Ba₂ReH₇ (space group Fmm2, orthorhombic) by r2SCAN meta-GGA => E_form -0.51 eV/atom
CuPt-ordered GaAlAs2 (space group R3m), temperature: 300 by r2SCAN meta-GGA => max. principal κ_L (300 K, BTE, r2SCAN) 45.22 W/(m K), isotropic average of the lattice thermal conductivity tensor at 300 K without isotopic disorder (phonon Boltzmann equation, r2SCAN meta-GGA) 43.70 W/(m K), τ_4ph⁻¹/τ_tot⁻¹ for heat-carrying modes (r2SCAN-BTE, T = 300 K) 10.1 %, phonon mean free path at 50% cumulative lattice thermal conductivity at 300 K (BTE, r2SCAN) 184.1 nm, lattice contribution to the thermal conductivity along a at 300 K (Boltzmann transport, r2SCAN functional) 45.22 W/(m K), BTE-calculated b-direction phonon thermal conductivity κ_ph at 300 K in r2SCAN 45.22 W/(m K) [experiment: Al0.5Ga0.5As (alloy, F-43m): thermal conductivity 11 W/(m K) (alloy)]
GeSbTe (space group P3m1, trigonal) by HSE06 hybrid DFT => computed direct gap E_g^dir 0.64 eV
cubic RuTe₂ by r2SCAN, at 300 K with vibrations => vibrationally corrected r²SCAN volume at 300 K 22.45 Å3/atom [experiment: volume 21.75 Å³/atom (diffraction)]